Task: estimate the PBEsol result for orthorhombic LaFeO3 (lanthanum ferrite) (Pnma) (+0.75% biaxial strain in the (010) plane).
Answer: DOS near E_F (about ±0.4 eV) 0.539 states/eV per atom, spin polarisation near the Fermi level -61.42 %, max. atomic spin moment m_s 2.572 Bohr magnetons and average in-plane normal stress (+ tensile, − compressive) 2.399 GPa
Experiment gives unstrained LaFeO3 (Pnma) an ordered moment of 4.4 μB (for Fe, 110 K, neutron powder diffraction).

Task: estimate the rev-vdW-DF2 result for tetragonal Sn5Cu3O8 (P4mm) (-2.25% biaxial strain in the (001) plane).
Answer: DOS near E_F (about ±0.4 eV) 0.242 states/eV per atom, strain energy E_s 11.16 meV/atom and average in-plane normal stress (+ tensile, − compressive) -4.748 GPa

Task: estimate the optB88-vdW result for trigonal NbSiC2 (P3m1) (P3m1 order with 25% unlike pairs).
Answer: DOS near E_F (about ±0.4 eV) 0.347 states/eV per atom

Task: estimate the PBEsol result for tetragonal La2NiTi3O10 (I-4m2) (+1.5% biaxial strain in the (110) plane).
Answer: DOS near E_F (about ±0.4 eV) 0.176 states/eV per atom, strain energy E_s 4.020 meV/atom and average in-plane normal stress (+ tensile, − compressive) 3.954 GPa

Task: estimate the PBEsol result for orthorhombic Pb3HfNb2O9 (Cmmm) (+1% biaxial strain in the (001) plane).
Answer: DOS near E_F (about ±0.4 eV) 0.315 states/eV per atom, strain energy E_s 2.970 meV/atom and average in-plane normal stress (+ tensile, − compressive) 3.666 GPa

Q: What does r²SCAN give for cubic BaFeO3 (Pm-3m) (no spin) (remark: doubtful)?
A: The DOS near E_F (about ±0.4 eV) is 1.105 states/eV per atom.

Q: What does PBE give for orthorhombic Hf2ZrNbO8 (Pmm2) (-0.75% uniaxial strain along [100]) (remark: doubtful)?
A: The DOS near E_F (about ±0.4 eV) is 0.260 states/eV per atom.

Task: estimate the PBE result for tetragonal P2TaNbO8 (I-4m2).
Answer: DOS near E_F (about ±0.4 eV) 0.616 states/eV per atom

Task: estimate the revPBE result for trigonal Cu2SSe (P3m1).
Answer: DOS near E_F (about ±0.4 eV) 0.351 states/eV per atom

Task: estimate the SCAN result for trigonal Hf2Zr3TaN6 (P3m1) (-4.5% biaxial strain in the (0001) plane).
Answer: DOS near E_F (about ±0.4 eV) 0.310 states/eV per atom

Q: What does vdW-DF-C09 give for W3Mo2Si10 (C2/m) (-0.5% uniaxial strain along [001])?
A: The DOS near E_F (about ±0.4 eV) is 0.117 states/eV per atom.

Task: estimate the LAK result for trigonal ZrNb2V3N6 (P3m1) (+2% uniaxial strain along [0001]).
Answer: DOS near E_F (about ±0.4 eV) 0.341 states/eV per atom